compound	space group	system	theory	remark	result	experimental value
CaCu2O4	I41/a	-1.5% biaxial strain in the (001) plane	r2SCAN meta-GGA	-	a 5.631 angstrom; lattice parameter c 9.499 angstrom; mass per unit volume 5.097 g cm⁻³; ⟨dNN⟩ 1.913 angstrom; minimum first-shell coordination distance d_min of Ca 2.417 angstrom; longest Ca bond length in the first coordination shell 2.424 angstrom	-
Ga4Se3S	P3m1, no. 156	+3.6% shear strain between [11-20] and [0001]	DFT-LDA	-	hole effective mass (harmonic mean over directions) 0.262 m₀	-
In2GeSiO7	Cm	-1.2% biaxial strain in the (010) plane	PBE0@PBE	-	calculated min. direct gap 4.775 eV	-
CuAu-ordered Ga2SbAs	P-4m2, no. 115	-0.8% biaxial strain in the (110) plane	DFT (PBE)	-	strain energy 0.967 meV atom⁻¹; ⟨σ∥⟩ (tension positive) -0.702 GPa	-
Y2InN3	Immm, no. 71	-	DFT (PBE)	-	average volume per atom 14.2 Å^3/atom	-
bismuth scandate	R3m, no. 160	-	DFT (PBE)	-	mass per unit volume 6.654 g cm⁻³; ⟨dNN⟩ 2.063 angstrom; a 5.882 angstrom; lattice parameter c 7.544 angstrom; mean Sc-site bond distance (CN = 6) 2.139 angstrom	-
copper gallium oxide	Cmc2_1, no. 36	+1.6% uniaxial strain along [001]	rev-vdW-DF2	-	average volume per atom 11.8 Å^3/atom	unstrained CuGaO2 (R-3m): volume = 11.32 Å³/atom (diffraction)
C15 Laves phase BaPd2	Fd-3m, no. 227	+2.4% biaxial strain in the (001) plane, other dimensions held	RPBE	-	strain energy 9.639 meV atom⁻¹; ⟨σ∥⟩ (tension positive) 2.687 GPa	-
TaOTe	Pmn21	-	r2SCAN meta-GGA	doubtful: it includes the strain energy of another functional's geometry	ΔHf -1.29 eV/atom	-
CoCuSn8	C222	-	MACE-MPA-0 (machine-learned potential)	-	lowest optical phonon frequency at Γ (imaginary shown as negative) 39.89 cm⁻¹	-
Si3C	Pmn21	-	DFT (PBEsol)	-	average volume per atom 14.7 Å^3/atom	-
IrWS	Pmn2_1, no. 31	-	BLYP	doubtful: it includes the strain energy of another functional's geometry	ΔHf 0.10 eV/atom	-
Sn2AsBr	Amm2, no. 38	at 1.5 GPa	rVV10	-	average volume per atom 28.0 Å^3/atom	-
BiAsSe2Te	-	2D sheet	PW91	-	me* 0.09 m₀	-
PbTiBr6	-	sheet, +3.2% uniaxial strain along a shortest lattice vector, other dimensions held	HSE06 hybrid DFT	-	electron affinity 4.83 eV	-
SbVSe4	P-6m2, no. 187	+1% uniaxial strain along [11-20]	PBE+D3(BJ)	-	a 3.468 angstrom; lattice parameter c 12.81 angstrom; mass per unit volume 6.044 g cm⁻³; ⟨dNN⟩ 2.652 angstrom; minimum first-shell coordination distance d_min of Sb 2.775 angstrom; longest Sb bond length in the first coordination shell 2.780 angstrom	-